Formula  Symmetry  System  Method  Result  lab value
triclinic C$_5$H$_3$BrN$_2$O$_2$  P1, #1  under 4 GPa  HSE06+D3  calculated lowest direct bandgap 3.196 eV; directionally averaged hole effective mass (harmonic mean) 2.081 mₑ  -
B-Ta$_2$O$_5$  -  (100) biaxial strain, ε = -1%  MS2  calculated lowest direct bandgap 3.535 eV  unstrained Ta2O5 (Amm2): band gap = 4.0 eV (powder, diffuse reflectance)